Simulation summary

r²SCAN+D3(BJ)-ATM gives KCd2F5 [Immm] an E_form of -2.61 eV/atom.

HSE12s gives a (110) film of Zr3Ti2Zn (about 9 Å thick, with V for the outermost Ti) an average DOS within approximately ±0.2 eV of the Fermi level of 0.852 states/eV per atom.

LDA gives the (101) face of Hf2TiGe2 [P4/mbm] (t_film = 9.8 Å) a work function of 3.77 eV.

r²SCAN+rVV10 predicts that lead at the thallium position (Pb(Tl)) in a sheet of CaTlI3 (1 out of 6) (remark: doubtful: it includes the strain energy of another functional's geometry) has a substitutional energy of 1.41 eV.

MACE-MPA-0 (machine-learned potential) gives ZrSnGe2Si4O16 [Cm] a shear sound speed (polycrystalline) of 5.154 km s⁻¹ and an elastic-constant Debye temperature TD of 801.9 K.

Experimentally, SrTe (Fm-3m) has a smallest direct gap of 3.6 eV (optical spectroscopy). PBEsol gives SrTe [P63/mmc] a calculated lowest direct bandgap of 1.905 eV.

r²SCAN+SOC predicts that Nb6C3N [R3] has an average DOS within approximately ±0.4 eV of the Fermi level of 0.423 states/eV per atom.

r2SCAN predicts that Co4Cu [R-3m] has an average DOS within approximately ±0.2 eV of the Fermi level of 0.667 states/eV per atom, a spin polarisation near the Fermi level of -61.10 %, a Hill shear modulus of 94.36 GPa, a VRH-averaged elastic modulus E of 244.8 GPa, an elastic constant C11 of 378.4 GPa and an elastic constant C12 of 142.3 GPa.

PBEsol gives the (111) face of Sc6In2O [Fm-3m] (t_film = 20.5 Å) a work function of 3.90 eV.

As measured, NiTiO3 (R-3) has an ordered moment of 2.25 μB (for Ni). r²SCAN0 gives ilmenite-type NiTiO3 (remark: not the ground state) a calculated width of the largest electronic gap close to EF of 5.361 eV, a calculated HOMO-LUMO gap of 5.361 eV and a highest spin moment of any atom of 1.759 Bohr magnetons.

r²SCAN+D3(BJ) gives a sheet of HfTe2 [R-3m] (2 layers) an average DOS within approximately ±0.2 eV of the Fermi level of 0.176 states/eV per atom.

PBEsol+DMFT predicts that neutral potassium on the lanthanum site (K(La)) in KLaFe2O6 [P4/mmm] (40-atom supercell) has a maximum long-time d-shell magnetic moment in the paramagnetic phase of 3.532 Bohr magnetons and a largest equal-time local magnetic moment of any d shell of 3.726 Bohr magnetons.

PBEsol predicts that PbRuTeO6 [P312] has a Hill shear modulus of 44.41 GPa, a VRH-averaged elastic modulus E of 116.1 GPa, an elastic constant C11 of 220.5 GPa, an elastic constant C12 of 114.8 GPa, an elastic constant C13 of 59.88 GPa and an elastic constant C33 of 98.70 GPa.

r2SCAN gives a slab cut parallel to the (10-11) plane of AlP3 (~10 Å thick, outermost Al replaced by In) an E_vac − E_VBM of 4.11 eV.

r²SCAN+SOC gives Ti3Te5 [P-1] an average DOS within approximately ±0.4 eV of the Fermi level of 0.681 states/eV per atom.

HSE06 predicts that the (010) face of Sc7Rh2Se2 [Imm2] (t_film = 14.0 Å) has a work function of 3.63 eV.